DFT results

[DFT (PBEsol)] CoFe3B4 [Pc, #7]: density of states within about 0.4 eV of the Fermi level = 0.720 states/eV per atom, spin polarisation near the Fermi level = -56.96 %, largest spin moment on one atom = 1.391 μB, energy relative to the Imm2 order = 13.39 meV/atom
[DFT-LDA] indium [P6/mmm, #191]: density of states within about 0.2 eV of the Fermi level = 0.554 states/eV per atom, mean Fermi velocity = 13.36 10⁵ m/s
[DFT (PBE)] TiSr2N2Br2 [I4/mmm, #139], uniaxial [001] strain of +1.6%, laterally clamped: energy relative to the unstrained cell = 0.118 meV/atom, uniaxial stress, positive in tension = 0.101 GPa
[r2SCAN meta-GGA] RhRu3 [Pm-3m, #221]: density of states within about 0.2 eV of the Fermi level = 0.920 states/eV per atom, mean Fermi velocity = 6.477 10⁵ m/s
[PBE+D3(BJ)] ZnSiN2 [R3m]: bulk modulus = 176 GPa
[HSE06 hybrid DFT] magnesium indium telluride [I-4, #82], lattice fixed to that of CdIn2Te4: calculated smallest direct gap = 1.894 eV
[r2SCAN+rVV10] Ti3La2Li2O10 [I4/mmm, #139]: hole mass (harmonic mean over directions) = 1.435 m_e
[DFT (PBEsol)] CaBaC2O6 [R-3m, #166]: static dielectric constant = 12.3
[PBE+D3(BJ)] sulfur [P3_121, #152]: volume = 23.8 Å³/atom [expt.: S (Fddd): volume = 25.52 Å³/atom (diffraction)]
[PBE+D3] lutetium fluoride [P-3c1, #165], uniaxial [0001] strain of +3.6%, laterally clamped: electron effective mass = 0.48 m_e
[DFT (PBEsol)] ordered AlSb0.75P0.25 [P-43m, #215] (remark: without LO-TO splitting): highest zone-center phonon = 363 cm-1
[DFT-LDA] CaSn3Se2S2 [P4/mmm], +2% biaxial strain in the (001) plane, other dimensions held: energy relative to the unstrained cell = 9.491 meV/atom, mean in-plane stress, positive in tension = 2.962 GPa
[HSE06@PBE] YGa6InN8 [P-42m, #111]: calculated band gap = 2.20 eV
[DFT (PBEsol)] Ca3SiO [Pm-3m, #221]: lowest optical phonon at the zone centre (negative if imaginary) = 133.3 cm⁻¹
[DFT (PBEsol)] Zr2AgScO6 [I-42m, #121]: lattice constant a = 5.470 Å, lattice constant c = 8.303 Å, density = 5.765 g/cm³, mean distance to the nearest neighbour = 2.147 Å
[PW91] AlBN2 [Cm], +0.5% biaxial strain in the (001) plane: energy relative to the unstrained cell = 0.732 meV/atom, mean in-plane stress, positive in tension = 2.584 GPa
[DFT (PBE)] VNbP2 [Imm2, #44]: lattice constant a = 3.246 Å, lattice constant b = 3.287 Å, lattice constant c = 11.05 Å, density = 5.795 g/cm³, mean distance to the nearest neighbour = 2.450 Å
[DFT (PBE)] Zn6CdO7 [Imm2, #44]: volume = 13.0 Å³/atom
[r2SCAN+D3(BJ)] ordered Sb2Se1.5Te1.5 [Pmn2_1, #31] (remark: doubtful: the k-points may have missed a band edge, or a crossing of bands): calculated band gap = 0.48 eV [expt.: Sb2Se1.5Te1.5 (alloy): optical gap = 0.09 eV (optical properties)]
[DFT (PBEsol)] rock salt zirconium nitride [Fm-3m, #225]: formation energy = -1.97 eV/atom [expt.: formation enthalpy = -365.3 kJ/mol, or -1.8928 eV/atom (298.15 K)]
[WC] B2 lead telluride: density of states within about 0.4 eV of the Fermi level = 0.565 states/eV per atom, energy relative to the rocksalt structure = 188.2 meV/atom
[r2SCAN meta-GGA] titanium carbide [P6_3mc, #186]: density = 4.176 g/cm³, mean distance to the nearest neighbour = 2.044 Å, lattice constant a = 3.557 Å, lattice constant c = 8.694 Å, mean distance from the Ti site to its 4 nearest neighbours = 2.073 Å [expt.: TiC (fcc, Fm-3m): density = 4.93 g/cm³]
[GW (G₀W₀@PBEsol)] BiCa3Cl3 [Pm-3m, #221]: calculated band gap = 3.29 eV
[DFT (PBE)] scandium tantalate [I4_1/a, #88]: calculated smallest direct gap = 4.035 eV
[DFT (PBE)] Cd5S4Te [I-4m2]: density = 4.863 g/cm³, mean distance to the nearest neighbour = 2.607 Å, lattice constant a = 4.304 Å, lattice constant c = 30.16 Å, mean distance from the Cd site to its 4 nearest neighbours = 2.630 Å
[DFT (PBE)] Nb2ZrHfO8 [P2/m, #10], -0.8% uniaxial deformation along [001]: energy relative to the unstrained cell = 0.359 meV/atom, uniaxial stress, positive in tension = -1.193 GPa
[DFT (PBEsol)] potassium tetrafluoroscandate [I-4m2, #119] (remark: without LO-TO splitting): highest zone-center phonon = 582 cm-1
[MACE-MPA-0+D3(BJ) (machine-learned potential)] NbAgS3 [R3c, #161], +2.4% uniaxial deformation along [1-100]: volume = 19.6 Å³/atom
[r2SCAN+D3(BJ)] HfWS2Se2 [P3m1, #156]: density of states within about 0.2 eV of the Fermi level = 0.139 states/eV per atom
[PET-OMat-S (machine-learned potential)] Co2Ni2GeSi3 [Pm], +2.4% biaxial strain in the (001) plane: volume = 12.6 Å³/atom
[DFT (PBE)] ordered Mg0.75Zn0.25O [C2/m, #12]: electron effective mass = 0.31 m_e
[GFN1-xTB (tight binding)] SnSi4C5 [I-4]: volume = 11.6 Å³/atom